## IrRhPt10 (space group I4/mmm), at 1.5 GPa
HSEsol results
theoretical VBM–CBM gap: 0.0 eV

## ZrNiSi2 (space group P4/nmm), in the TiNiSi2 lattice
DFT-HSE06 results
theoretical VBM–CBM gap: 0.0 eV

## LaPdInGa2 (space group F222)
DFT-r2SCAN results
theoretical VBM–CBM gap: 0.0 eV

## MgHg3S2Te2 (space group R3m)
HISS results
theoretical VBM–CBM gap: 0.2 eV

## HfPt2O6 (space group P-31m)
DFT-HSE06 results
theoretical VBM–CBM gap: 3.2 eV

## Cu2HgSnS4 (space group I-42m), +0.75% biaxial strain in the (001) plane
DFT-HSE06 results
theoretical VBM–CBM gap: 0.8 eV
measured: unstrained Cu2HgSnS4 (I-42m): band gap 0.83 eV (powder, UV/Vis/NIR diffuse reflectance)

## PbSn4SeTe4 (space group I4mm), (100) biaxial strain, ε = +2%
r2SCANh results
theoretical VBM–CBM gap: 0.4 eV

## KBa2AsO5 (space group Immm)
revPBE0 results
theoretical VBM–CBM gap: 4.6 eV

## ZrVNi2Ge4 (space group P4mm), in the ZrTiNi2Ge4 lattice
PBEsol+DMFT results
theoretical VBM–CBM gap: 0.0 eV

## NbW2S4Te2 (space group Cm), at 4.5 GPa
HSE06+D3(BJ) results
theoretical VBM–CBM gap: 0.0 eV

## r-boron nitride (space group R3m), at 3 GPa
sX-LDA results
theoretical VBM–CBM gap: 4.9 eV
measured: BN (3-layer polytype, R3m) at ambient pressure: optical gap 5.95 eV (8 K, micro-photoluminescence)

## VCu3 (space group P4/mmm)
DFT-HSE06 results
theoretical VBM–CBM gap: 0.0 eV

## Pb5SnTe6 (space group C2/m)
WC results
theoretical VBM–CBM gap: 0.5 eV

## LiMgSeCl (space group R3m)
DD-PBE0 results
theoretical VBM–CBM gap: 5.0 eV

## zircon-type LuPO4 (space group I41/amd)
HSE03 results
theoretical VBM–CBM gap: 7.7 eV
measured: band gap 8.27 eV (approximate value)

## ordered Ta0.5Nb0.5Bi (space group Pmm2), +2% biaxial strain in (010), no Poisson relaxation
DFT-r2SCAN results
theoretical VBM–CBM gap: 0.0 eV